Calculated properties

Calculations on tetragonal NbWO4 (I-4m2) with rev-vdW-DF2 yield an atomic volume of 11.3 Å^3/atom.
Calculations on tetragonal Na2TaNbO6 (P4/m) with PBEsol yield an atomic volume of 11.9 Å^3/atom.
With PET-MAD-S 1.6 (machine-learned potential), we obtain for trigonal YGa4BN6 (P3m1) an atomic volume of 11.5 Å^3/atom.
Calculations on hexagonal NaEuSn (P63mc) with PBE+U yield an atomic volume of 32.0 Å^3/atom.
Calculations on orthorhombic BaSrHf2O6 (Cmmm) (-0.75% [100] uniaxial strain) with PBEsol yield an atomic volume of 14.0 Å^3/atom.
In the lab, PtSe2 (P-3m1) shows a volume of 20.18 Å³/atom (diffraction). With LDA, we obtain for 1T-PtSe2 (P-3m1) an atomic volume of 19.2 Å^3/atom.
When unstrained NaGa4 (I4/mmm) is measured, the volume is 20.17 Å³/atom (diffraction). Calculations on tetragonal NaGa4 (I4/mmm) (-2.4% (001) biaxial strain) with r²SCAN yield an atomic volume of 18.8 Å^3/atom.
Calculations on orthorhombic TiPdAlAs (Pmn21) (-0.8% [010] uniaxial strain) with PET-MAD-S 1.6 (machine-learned potential) yield an atomic volume of 17.0 Å^3/atom.
With PBEsol, we obtain for rhombohedral Zr2Co2AsSb (R3m) an atomic volume of 17.1 Å^3/atom.
Calculations on rhombohedral AuGaC2O6 (R-3) with PBE yield an atomic volume of 11.4 Å^3/atom.
Calculations on TaTiPd2Si4 (Pm) (at 2.5 GPa) with PBE yield an atomic volume of 15.1 Å^3/atom.
With PBE, we obtain for tetragonal MnFeNi6 (P4/mmm) (-1% (001) biaxial strain) an atomic volume of 11.2 Å^3/atom.
With CHGNet 0.3.0 (machine-learned potential), we obtain for Pt2Al3 (P-3m1) an atomic volume of 16.3 Å^3/atom.
Calculations on HfW5CN5 (P3m1) with MACE-MPA-0 (machine-learned potential) yield an atomic volume of 10.4 Å^3/atom.
Calculations on trigonal PbSi (P3m1) with PBE yield an atomic volume of 26.7 Å^3/atom.
Calculations on orthorhombic BaZrGa2Pb2 (Amm2) with PET-OMat-S (machine-learned potential) yield an atomic volume of 29.1 Å^3/atom.